Computed values

Sn7Cd8Cu16GdTe23S8I [P1] was studied in r2SCAN+rVV10 (remark: the magnetic order is undecided), where its largest atomic magnetic moment equals 6.97 Bohr magnetons, its μ0M equals 0.05 T and its energy advantage of parallel spin alignment over the best alternative arrangement equals 0.0 meV per magnetic atom.
Within r2SCAN, Pb3Zr10B16 [P3m1] is found to have a net magnetization of 0.00 μ_B/atom.
Within r2SCAN, the point defect H_{i} in Al7Pd16Y6 [Fm-3m] is found to have a H binding energy (one added atom) of 1.12 eV, a volume change on inserting one H atom of -2.7 Å^3 and a change in total magnetic moment of the cell on adding one H atom of 0.00 Bohr magnetons.
Within HSE06, Gd6O(CO3)6(OH)4 [P3] is found to have a calculated E_gap of 5.85 eV.
The (10-12) surface of Sc2Mg3Pb3 [P63/mcm] was studied in r2SCAN, where its E_vac − EF equals 3.93 eV.
Ba2WMoO8 [I-4] was studied in r2SCAN, where its electronic contribution to the dielectric constant from r2SCAN equals 3.32.
When SnNb2O6 (C2/c) is measured, the volume is 12.87 Å³/atom (diffraction). Within r2SCAN, foordite (tin niobate) is found to have a volume of 13.0 Å3/atom.
Ga2Pt3K [P6/mmm] was studied in r2SCAN, where its volume equals 18.4 Å3/atom.